PBE predicts that NbTaAsP in Imm2, no. 44 (uniaxial strain ε = -1% along [100]) has a unit cell dimension a of 3.341 Å, a b-axis length of 3.448 Å, a c of 11.61 Å, a theoretical density of 9.427 g cm⁻³, an average nearest-neighbour interatomic distance of 2.557 Å and a minimum first-shell distance around Ta of 2.565 Å.
LDA gives Al3BiO6 in R3, no. 146 a lowest optical-branch frequency at the BZ center (negative for an imaginary mode) of 134.2 1/cm.
r2SCAN+D4 predicts that AlGaNSb in R3m, no. 160 (remark: doubtful: it includes the strain energy of another functional's geometry) has a ΔHf of -0.16 eV per atom.
PET-OMat-S (machine-learned potential) predicts that Re2NbTa in C2/m, no. 12 has a ΔHf of -0.17 eV per atom.
LDA gives GeSi3O8 in C2, no. 5 a ΔHf of -2.82 eV per atom.
PBE gives AlGa3In2P6 in Cm, no. 8 a unit cell dimension a of 20.76 Å, a b-axis length of 3.993 Å, a c of 6.934 Å, a theoretical density of 3.990 g cm⁻³, an average nearest-neighbour interatomic distance of 2.409 Å and an angle β between the conventional lattice vectors a and c of 109.3 deg.
PBEsol gives NiCu in R-3m, no. 166 (in the unit cell of PdNi) a net magnetic moment μ of 0.08 μB per atom.
PBE gives Cd2Ba3As4 in C2/m, no. 12 (uniaxial strain ε = -3.6% along [010]) an average volume per atom of 30.3 Å3/atom. Experimentally, unstrained Cd2Ba3As4 (C2/m) has a volume of 29.56 Å³/atom (296 K, diffraction).
MACE-MPA-0 (machine-learned potential) gives W4VGeSi9 in I4mm, no. 107 a lowest optical-branch frequency at the BZ center (negative for an imaginary mode) of 62.75 1/cm.
PBEsol gives In8P7As in Cm a computed electronic band gap of 0.42 eV.
PBE+U gives MoGdO4Cl in C2/m, no. 12 a ΔHf of -2.73 eV per atom.
PBEsol gives SnGe2Si3N8 in Pm, no. 6 (5 GPa) (remark: without LO-TO splitting) an ω_max(Γ) of 1006 1/cm.
MACE-MPA-0 (machine-learned potential) predicts that VNbTi2O8 in Cmm2, no. 35 (uniaxial strain ε = +1.2% along [010]) has a strain energy of 1.202 meV per atom and a uniaxial stress σ (positive in tension) of 2.807 GPa.
r2SCAN predicts that NbTaLa2O8 in P2, no. 3 (uniaxial strain ε = +1% along [001]) has an average volume per atom of 13.8 Å3/atom.
PBEsol gives SnGaMn6 in P-6m2, no. 187 (uniaxial strain ε = +1.6% along [0001]) an average volume per atom of 12.5 Å3/atom.
PET-OMAD-S (machine-learned potential) gives InGaP2 in P3m1, no. 156 a lowest optical-branch frequency at the BZ center (negative for an imaginary mode) of 43.50 1/cm.